Task: estimate the r²SCAN result for orthorhombic MnO3SrTl (Cmce).
Answer: largest spin moment on one atom 3.660 μB

Q: What does PBE+U give for monoclinic F5FeK2 (C2/m)?
A: The largest spin moment on one atom is 4.400 μB.
As measured, F5FeK2 (Pna21) has an ordered moment of 3 μB (for Fe, neutron diffraction).

Q: What does PBE+U give for monoclinic Ge2MgMn3O8 (C2/m)?
A: The largest spin moment on one atom is 4.610 μB.

Task: estimate the SCAN result for Bi2FeAlO6 (C2/m) (remark: doubtful).
Answer: largest spin moment on one atom 2.342 μB

Task: estimate the HSE06 result for rhombohedral nickel oxide (R-3m).
Answer: largest spin moment on one atom 1.666 μB
Measurements on it find an ordered moment of 1.8 μB (NaCl type, rhombohedrally distorted, for Ni).

Q: What does r²SCAN give for monoclinic Ni2O5Ti (C2/c)?
A: The largest spin moment on one atom is 1.020 μB.

Task: estimate the r²SCAN result for tetragonal terbium arsenide (I4/mmm) (with the lattice vectors of TbP).
Answer: largest spin moment on one atom 5.825 μB
When unstrained TbAs (Fm-3m) is measured, the ordered moment is 7.7 μB (for Tb, at a low temperature, by neutron diffraction).

Task: estimate the r²SCAN result for monoclinic Mn2NiO4Rb2 (C2/c).
Answer: largest spin moment on one atom 4.360 μB